First-principles data

Sb2IrCoO6 in P4mm by DFT-LDA => enthalpy of formation -1.09 eV/atom
SnSiGe in Cm by SevenNet-0 (machine-learned potential) => enthalpy of formation 0.08 eV/atom
Tl2Ni2Si2O7 in Ama2 by PBE+U => enthalpy of formation -2.04 eV/atom
Cu9 Pt2 Rh1 in P4/mmm by PW91 => enthalpy of formation -0.07 eV/atom
η-MgZn2 in P63/mmc by TPSS (remark: doubtful: it includes the strain energy of another functional's geometry) => enthalpy of formation -0.12 eV/atom [experimental value: formation enthalpy = -32.7 kJ/mol (298 K, tin solution calorimetry)]
NbTi3Si2Ge2 in Pmm2 by DFT (PBE) (remark: doubtful: it includes the strain energy of another functional's geometry) => enthalpy of formation -0.42 eV/atom
Fe1 N1 O4 in Cmcm by PBE+U => enthalpy of formation -0.78 eV/atom
PbAl2ZrO6 in P4/mmm by PW91 => enthalpy of formation -2.71 eV/atom
Ag1 Cu5 Ni1 Pt1 in Pmm2 by DFT (PBE) => enthalpy of formation 0.02 eV/atom
TaCrCu6 in P21/m by DFT (PBE) => enthalpy of formation 0.18 eV/atom
C1 Si5 Sn2 in Cm by DFT-LDA (remark: doubtful: it includes the strain energy of another functional's geometry) => enthalpy of formation 0.37 eV/atom
Ga1 Na1 Se1 Te1 in P-6m2 by PBE+D3(BJ) => enthalpy of formation -0.16 eV/atom
HfZrO4 (hafnium zirconate) in Pmmn by DFT (PBE) => enthalpy of formation -3.47 eV/atom
Cu1 K2 P1 in Cmcm by DFT (PBEsol) => enthalpy of formation -0.32 eV/atom
Cr1 Hf1 N4 Zr2 in P4mm by BLYP (remark: not the ground state; doubtful: it includes the strain energy of another functional's geometry) => enthalpy of formation -1.36 eV/atom
InGaAl2O6 in Cm by r2SCAN meta-GGA (remark: doubtful: it includes the strain energy of another functional's geometry) => enthalpy of formation -2.61 eV/atom